Simulation summary

TiMo2RuCN (Imm2, no. 44), m/n superlattice, m = 1, n = 1
functional: r2SCAN
average nearest-neighbor distance around C (CN = 6): 2.114 Å

CoPd (P-6m2, no. 187)
functional: PET-OMat-S (machine-learned potential)
ΔHf: 0.10 eV atom⁻¹

Ni2Pd2SiGe3 (Pm, no. 6), m/n superlattice, m = 1, n = 1
functional: PET-OMat-S (machine-learned potential)
average volume per atom: 14.8 Å³ per atom

Bi2O2S (I4/mmm, no. 139)
functional: MACE-MPA-0 (machine-learned potential)
average volume per atom: 17.9 Å³ per atom

BiSbTe3, sheet, bilayer, 0° twist, Te over deeper-lying Te
functional: PET-OMAD-S+D3(BJ) (machine-learned potential)
interlayer binding energy of the bilayer: 0.733 J/m2

PtSSe, sheet, 2L, θ = 180°, Se atop Se
functional: LDA
remark: doubtful
conduction band minimum below the vacuum level: 5.43 eV

IrPt (P-3m1, no. 164), m/n superlattice, m = 2, n = 2
functional: CHGNet 0.3.0 (machine-learned potential)
average volume per atom: 15.1 Å³ per atom

CsNaAu2 (P4/mmm, no. 123)
functional: PBE
a-axis lattice constant: 3.923 Å
lattice parameter c: 8.019 Å
ρ: 7.398 g cm⁻³
mean nearest-neighbour distance: 3.207 Å
average nearest-neighbor distance around Cs (CN = 14): 3.838 Å

MgCdZn2O4 (P4/mmm, no. 123), m/n superlattice, m = 2, n = 2
functional: LDA
ΔHf: -1.84 eV atom⁻¹

LaCoNiGe2 (P4/mmm), 2 + 2 superlattice
functional: vdW-DF-C09
density of electronic states g(E) within roughly 0.4 eV on either side of the Fermi level: 0.829 states/eV per atom
degree of spin polarisation around EF: 5.13 %
highest spin magnetic moment among all atomic sites: 0.470 Bohr magnetons

A15 Nb3Ir
functional: PBE
ΔHf: -0.43 eV atom⁻¹

La6LuSc (Pmm2, no. 25), m/n superlattice, m = 2, n = 2
functional: r2SCAN
ΔHf: 0.05 eV atom⁻¹

In2Ga2Sb3P (Cmm2, no. 35), m/n superlattice, m = 1, n = 1
functional: r2SCAN
ΔHf: -0.23 eV atom⁻¹

SrO2 (I4/mmm)
functional: PBEsol
average electron effective mass: 0.59 m_e

TaNb5N6 (P-62m, no. 189)
functional: PBE
remark: doubtful: it includes the strain energy of another functional's geometry
ΔHf: -1.21 eV atom⁻¹

Th2P2SeS (P4mm), 1 + 1 superlattice
functional: WC
remark: doubtful: the cells may differ in a second way, such as a distortion that only some of them made, so their differences needn't come from the stated change
density of electronic states g(E) within roughly 0.4 eV on either side of the Fermi level: 0.322 states/eV per atom

ScAlB2N4 (P3m1, no. 156), m/n superlattice, m = 1, n = 1
functional: WC
calculated electronic band gap: 1.88 eV

CsAgO (Cmcm, no. 63)
functional: PBEsol
ΔHf: -0.79 eV atom⁻¹

PtSe2, sheet, two layers, turned 180°, Se over a deeper Se
functional: HSEsol
remark: doubtful
VBM depth below vacuum: 5.43 eV

wurtzite InSb
functional: PBE
a-axis lattice constant: 4.680 Å
lattice parameter c: 7.700 Å
ρ: 5.379 g cm⁻³
mean nearest-neighbour distance: 2.871 Å
average nearest-neighbor distance around Sb (CN = 4): 2.873 Å
expt.: InSb (F-43m): density = 5.78 g/cm³ (300 K); InSb (P63mc): a = 4.571, c = 7.522 Å (nanostructure, X-ray diffraction)

ZrSnO4 (P2_1/c, no. 14)
functional: r2SCAN
average nearest-neighbor distance around Zr (CN = 6): 2.106 Å

TiMoGe2 (P-6m2, no. 187)
functional: WC
density of electronic states g(E) within roughly 0.4 eV on either side of the Fermi level: 0.625 states/eV per atom

HfZrV4 (F-43m, no. 216), m/n superlattice, m = 1, n = 1
functional: WC
remark: doubtful: it includes the strain energy of another functional's geometry
ΔHf: 0.03 eV atom⁻¹

TiPdPtNiSi4 (Pm, no. 6), m/n superlattice, m = 1, n = 1
functional: MACE-MPA-0 (machine-learned potential)
average volume per atom: 14.5 Å³ per atom